Simulation summary

Calculations on RbCaO3(O2)2 (Pm) with r²SCAN yield an average volume per atom of 15 Å3/atom.
With r²SCAN, we obtain for NbIrBe (P-62m) a magnetic moment per atom of 0.0 μ_B/atom.
With r²SCAN+rVV10, we obtain for La3AlC (Pm-3m) a crystallographic density Dx of 5.38 g cm⁻³, a formation energy with respect to competing phases of 41 meV/atom, an atomization energy per atom of 5.11 eV per atom and a Fermi-level density of states of 0.62 per eV per atom.
Calculations on HfTa2O7 (C2/c) with PBE yield a crystallographic density Dx of 8.62 g cm⁻³ and an atomization energy per atom of 7.47 eV per atom.
With HSE06, we obtain for VO2F (C2) a theoretical Eg of 3.3 eV.
Calculations on Cs2BaTe2 (Cmc2_1) with PBE yield a magnetic moment per atom of 0.0 μ_B/atom.
With HSE06, we obtain for Ba2LaBiO6 (R-3) a theoretical Eg of 3.6 eV. Experiment gives Ba2LaBiO6 (phase not stated) an optical gap of 1.77 eV (powder, square-root (indirect-type) extrapolation, diffuse reflectance).
Calculations on MgTiMo2O6 (Imm2) with r²SCAN+U yield a weak ferromagnetic magnetization μ_0M of 33.0 mT.
With r²SCAN, we obtain for 2H-BaMnO3 (P6_3/mmc) an energy released on CO2 uptake of 1.28 eV per molecule and a gravimetric CO2 uptake in the first step of 18.3 %.
Calculations on LiMgPdSn-type MnFeCoGa with r²SCAN (remark: the magnetic order is undecided) yield a maximum atomic magnetic moment μ_max of 3.17 μB, a volume magnetization μ0M of 0.00 T, an absolute DOS spin polarization at EF of 0.0 % and a magnetic energy difference ΔE = E_other − EFM (lowest-energy other order) of -53 meV per magnetic atom. Experiment gives MnFeCoGa (F-43m) a saturation moment per atom of 0.8025 μB (5 K, SQUID magnetometry).
With r²SCAN+rVV10, we obtain for EuHfO3 (Imma) (remark: the magnetic order is undecided) a maximum atomic magnetic moment μ_max of 6.71 μB, a volume magnetization μ0M of 1.22 T and a magnetic energy difference ΔE = E_other − EFM (lowest-energy other order) of 1 meV per magnetic atom.
With r²SCAN, we obtain for thortveitite-type Mn2P2O7 a theoretical Eg of 3.6 eV.
Calculations on CuIn2TiO6 (P1) with r²SCAN+U (remark: the magnetic order is undecided) yield a magnetic moment per atom of 0.1 μ_B/atom.
Calculations on VF2 (P42/mnm) with G₀W₀@HSE06 yield a smallest same-spin direct gap from G0W0 on top of HSE06 of 5.65 eV, a spin splitting of the conduction band edge (HSE06+G0W0) of 0.00 eV, a bandgap from single-shot GW on top of HSE06 of 5.62 eV and an energy separation between spin-up and spin-down valence band maxima from one-shot GW on HSE06 of 0.00 eV.
Calculations on TmMn2Ge2 (I4/mmm) with r²SCAN yield an average volume per atom of 18 Å3/atom.
Calculations on Pb3O2S (I4/mmm) with HSE06 yield a theoretical Eg of 0.4 eV.
Calculations on YbMo6S8 (P-1) with r²SCAN yield a magnetic moment per atom of 0.0 μ_B/atom.
With r²SCAN+rVV10, we obtain for LiTlS2 (I-42d) a crystallographic density Dx of 4.91 g cm⁻³, a formation energy with respect to competing phases of -18 meV/atom and an atomization energy per atom of 3.28 eV per atom.
Calculations on cubic K2LiAlF6 with PBE0 yield a magnetic moment per atom of 0.0 μ_B/atom.
Calculations on CoFeVO4 (Imma) with r²SCAN yield a crystallographic density Dx of 5.21 g cm⁻³, a formation energy with respect to competing phases of 20 meV/atom, an atomization energy per atom of 5.53 eV per atom and a Fermi-level density of states of 0.20 per eV per atom.
Calculations on Li6VCl8 (Fm-3m) with PBE yield a crystallographic density Dx of 2.27 g cm⁻³, a formation energy with respect to competing phases of 23 meV/atom and an atomization energy per atom of 3.49 eV per atom. Measurements on it find a density of 2.28 g/cm³ (powder).
With r²SCAN+rVV10, we obtain for LaScOSe2 (C2/m) a formation energy per atom of -2.8 eV per atom.
With PBE, we obtain for cubic LaTiO3 (Pm-3m) a formation energy per atom of -3.2 eV per atom.
Calculations on TlFeO2 (R32) with r²SCAN+U yield a magnetic moment per atom of 0.0 μ_B/atom.